Compound & Symmetry & System & expt. & Functional & Calculated minimum direct band gap [eV] \\
\hline
GeHfO3 & #38 & on the lattice of GeTiO3 & - & PBE & 2.953 \\
Cd2Zn6S7Se & P3m1 & -1.6% biaxial strain in the (0001) plane & - & PBEsol+D3 & 1.336 \\
GaAlAs2 & #156 & at 1.5 GPa & - & PBE+D3(BJ) & 1.105 \\
NaAgCl2 & #123 & - & - & GW (G₀W₀@PBEsol) & 5.219 \\
Sr2ZrHfO6 & #38 & started as Cm & - & HSE06@PBE & 5.802 \\
ScGaAl2N4 & #156 & - & - & PBE & 3.036 \\
B1 MgSe & - & - & MgSe (zinc blende, F-43m): band gap = 4.05 eV (300 K) & GW (G₀W₀@LDA) & 3.615 \\
spinel Na2MoO4 & - & -0.75% biaxial strain in the (111) plane & unstrained Na2MoO4 (Fd-3m): optical gap = 4.57 eV (absorption edge from [F(R)hv]^2 plot, UV-Vis diffuse reflectance) & PBE0@PBE & 6.945 \\
Pb3S2Se & #139 & +0.8% biaxial strain in the (001) plane & - & HSE06@PBE & 0.806 \\
GeAl2O4 & Fd-3m & - & - & rSCAN & 2.648 \\
sinoite (Si2N2O) & - & at 5 GPa & - & LDA & 5.286 \\
WMoO6 & - & 2D form, +2.4% uniaxial strain along a shortest lattice vector, other dimensions held & - & PBE & 2.109 \\
ScAl3O6 & #8 & - & - & PBE & 4.323 \\
W3MoS8 & #44 & +1.6% biaxial strain in the (010) plane & Mo0.25W0.75S2 (alloy, P63/mmc): optical gap = 1.9 eV (1 layer, reflectance contrast at room temperature) & LDA & 1.471 \\
AlNbO4 & #115 & - & - & GW (G₀W₀@PBE) & 3.485 \\
LaYSc2O6 & P4/mmm & - & - & PBE & 2.544 \\
Ba2SnZrO6 & #123 & - & BaZr0.5Sn0.5O3 (alloy, Pm-3m): band gap = 4.2 eV (UV-vis diffuse reflectance at room temperature) & AM05 & 2.162 \\
MgZn5O6 & R3 & - & - & HSE06@PBE & 2.870 \\
LaBiLu2O6 & #6 & - & - & HSE06@PBE & 4.425 \\
Ag2AlGaS4 & #82 & - & - & WC & 1.398 \\
2H-SiC & #186 & -0.5% uniaxial strain along [11-20] & unstrained SiC (3C, F-43m): smallest direct gap = 6.0 eV (298 K) & PBE0@PBE & 5.743 \\
Sr2ZrSnO6 & #87 & at 2.5 GPa & - & vdW-DF & 4.231 \\
Suzuki phase Na6CdCl8 & - & - & - & LDA & 3.929 \\
CaZnPF & P-6m2 & at 6 GPa & - & PBE0@PBE & 3.870 \\